Simulation summary

Li₂BeGe [F-43m, cubic] by HSE06 hybrid DFT => lattice constant a 5.792 Å, density 3.264 g/cm³, mean distance to the nearest neighbour 2.508 Å, mean distance from Ge to its 8 nearest neighbours 2.508 Å
La2TiRh4Si3 [C222], Pb substituting for Si (4-fold site), 1 in 9 by r2SCAN meta-GGA => lattice constant a 5.890 Å, lattice constant b 5.889 Å, lattice constant c 10.55 Å, mean distance from the doped site to its 4 nearest neighbours 2.737 Å, change in volume per atom 2.260 %
Sr₂SnSb₂ [P4/mbm, tetragonal] by r2SCAN meta-GGA => lattice constant a 8.333 Å, lattice constant c 4.726 Å
BaS₃ (barium trisulfide) [P2₁2₁2, orthorhombic], K_Ba (10-fold site), 1 in 8 by r2SCAN meta-GGA => lattice constant a 8.442 Å, lattice constant b 10.11 Å, lattice constant c 5.117 Å, mean distance from the doped site to its 10 nearest neighbours 3.425 Å, change in volume per atom 0.585 %
Sc₂Mo₂B₃ [P-1, triclinic] by r2SCAN meta-GGA => lattice constant a 3.344 Å, lattice constant b 5.522 Å, lattice constant c 5.835 Å, density 5.254 g/cm³, mean distance to the nearest neighbour 2.201 Å, mean distance from B to its 2 nearest neighbours 2.118 Å
MnB2SnO6 [R-3], Ni substituting for B, 1 in 8 by r2SCAN meta-GGA => lattice constant a 4.794 Å, lattice constant c 15.15 Å, mean distance from the doped site to its 3 nearest neighbours 1.900 Å, change in volume per atom -0.323 %
MgPd2Cu [I4/mmm], Cd substituting for Pd (site 1 of 2), 1 in 16 by r2SCAN meta-GGA => lattice constant a 4.138 Å, lattice constant c 13.49 Å, mean distance from the doped site to its 8 nearest neighbours 2.785 Å, change in volume per atom 1.579 %
M-fergusonite lutetium orthoniobate by HSE06 hybrid DFT => lattice constant a 6.982 Å, lattice constant b 10.86 Å, lattice constant c 5.039 Å, density 7.729 g/cm³, mean distance to the nearest neighbour 1.937 Å, β of the conventional cell 131.7 ° [measured: a = 6.981, b = 10.827, c = 5.041 Å (single crystal, single-crystal X-ray diffraction, on the paper's own axes)]
Nb₂TiMoC₄ [I-4m2, tetragonal], Hf_Mo, 1 in 4 by r2SCAN meta-GGA => lattice constant a 4.433 Å, lattice constant c 8.850 Å, mean distance from the doped site to its 6 nearest neighbours 2.247 Å, change in volume per atom 1.256 %
ilmenite-type LiNbO3 [R-3], Re substituting for Nb, 1 in 8 by r2SCAN meta-GGA => lattice constant a 5.199 Å, lattice constant c 14.19 Å, mean distance from the doped site to its 6 nearest neighbours 1.977 Å, change in volume per atom -0.639 %
TaNb9C5 [P3m1], Si substituting for C (site 5 of 5), 6.67% Si by r2SCAN meta-GGA => lattice constant a 3.153 Å, lattice constant c 24.98 Å, mean distance from the doped site to its 6 nearest neighbours 2.376 Å, change in volume per atom 1.774 %
Mo₆CoAg [Pm-3, cubic] by GGA-PBEsol => lattice constant a 4.912 Å
wurtzite-stannite CZGS by HSE06 hybrid DFT => lattice constant a 7.459 Å, lattice constant b 6.545 Å, lattice constant c 6.205 Å [measured: a = 7.509, b = 6.479, c = 6.192 Å (powder, on the paper's own axes)]
BaCaCuAl [R3m, rhombohedral] by r2SCAN meta-GGA => lattice constant a 4.330 Å, lattice constant c 24.79 Å
Ba₃Ga₂Ge₂ [Immm, orthorhombic], Sn_Ga, 1 in 10 by r2SCAN meta-GGA => lattice constant a 4.338 Å, lattice constant b 5.105 Å, lattice constant c 19.91 Å, mean distance from the doped site to its 3 nearest neighbours 2.717 Å, change in volume per atom 0.845 %
Ba₂MgSbO₆ [Fm-3m, cubic], As_Sb, 1 in 4 by r2SCAN meta-GGA => lattice constant a 8.148 Å, mean distance from the doped site to its 6 nearest neighbours 1.847 Å, change in volume per atom -1.667 %
MnCo₃Ga₂ [Cmmm, orthorhombic] by GGA-PBEsol => lattice constant a 3.969 Å, lattice constant b 11.89 Å, lattice constant c 2.881 Å, density 9.068 g/cm³, mean distance to the nearest neighbour 2.429 Å, shortest distance between two atoms 2.407 Å
YCu2Al3 [P6/mmm] by r2SCAN meta-GGA => lattice constant a 5.319 Å, lattice constant c 4.022 Å
Sc2WRh9 [P4/mmm], Cd substituting for Sc, 1 in 8 by r2SCAN meta-GGA => lattice constant a 3.870 Å, lattice constant c 11.68 Å, mean distance from the doped site to its 12 nearest neighbours 2.767 Å, change in volume per atom 0.114 %
Hf₂SnGeO₈ [Cmm2, orthorhombic] by r2SCAN meta-GGA => lattice constant a 6.656 Å, lattice constant b 6.665 Å, lattice constant c 6.282 Å
M-type yttrium orthotantalate by HSE06 hybrid DFT => lattice constant a 6.966 Å, lattice constant b 10.96 Å, lattice constant c 5.049 Å, density 7.563 g/cm³, mean distance to the nearest neighbour 1.957 Å, β of the conventional cell 130.5 ° [measured: b = 10.922 Å (powder X-ray diffraction, on the paper's own axes); YTaO4 (phase not stated): density = 7.5 g/cm³ (Nb-activated phosphor)]
BaNiSn2 [R-3m] by r2SCAN meta-GGA => lattice constant a 4.388 Å, lattice constant c 19.54 Å, density 6.629 g/cm³, mean distance to the nearest neighbour 2.877 Å, shortest distance between two atoms 2.670 Å
D03 trimanganese silicide, Cr_Si, 1 in 8 by r2SCAN meta-GGA (remark: doubtful) => lattice constant a 5.961 Å, mean distance from the doped site to its 8 nearest neighbours 2.630 Å, change in volume per atom 22.47 %
Ca₃PdAg₂ [P4/mmm, tetragonal], Ni_Pd, 1 in 4 by r2SCAN meta-GGA => lattice constant a 3.617 Å, lattice constant c 10.84 Å, mean distance from the doped site to its 8 nearest neighbours 3.039 Å, change in volume per atom -0.609 %
Cu₃VS₃Se [R3m, rhombohedral], Sb_S, 1 in 12 by r2SCAN meta-GGA => lattice constant a 7.765 Å, lattice constant c 9.310 Å, mean distance from the doped site to its 4 nearest neighbours 2.558 Å, change in volume per atom 1.794 %
Fe4Pt2Pd5Ni5 [Cm], Li substituting for Ni (site 3 of 3), 10% Li by GGA-PBEsol => lattice constant a 10.45 Å, lattice constant b 7.480 Å, lattice constant c 5.229 Å, mean distance from the doped site to its 12 nearest neighbours 2.613 Å, change in volume per atom 0.369 %
Zr3Pd3Zn2Al [Cm] by r2SCAN meta-GGA => lattice constant a 7.127 Å, lattice constant b 12.55 Å, lattice constant c 3.497 Å
Pt₃AgO₆ [Cmmm, orthorhombic] by r2SCAN meta-GGA => lattice constant a 7.254 Å, lattice constant b 10.35 Å, lattice constant c 3.134 Å, density 11.13 g/cm³, mean distance to the nearest neighbour 2.036 Å, mean distance from Pt to its 4 nearest neighbours 2.015 Å
NbMo₃Se₄Te₄ [P3m1, trigonal] by rVV10 => lattice constant a 3.511 Å, lattice constant c 27.24 Å
Hg₄SSe₂Te [Pmm2, orthorhombic], Ag_Hg (next to 2 Se and 2 Te), 1 in 16 by r2SCAN meta-GGA => lattice constant a 4.354 Å, lattice constant b 8.778 Å, lattice constant c 6.211 Å, mean distance from the doped site to its 4 nearest neighbours 2.669 Å, change in volume per atom -0.965 %
Cs₂RbGaF₆ [Fm-3m, cubic] by r2SCAN meta-GGA => lattice constant a 9.154 Å [measured: a = 9.129 Å (cubic Fm-3m)]
In₂AlTe₄ [I-42m, tetragonal] by GGA-PBEsol => lattice constant a 6.941 Å, lattice constant c 9.846 Å, density 5.370 g/cm³, mean distance to the nearest neighbour 2.704 Å, shortest distance between two atoms 2.631 Å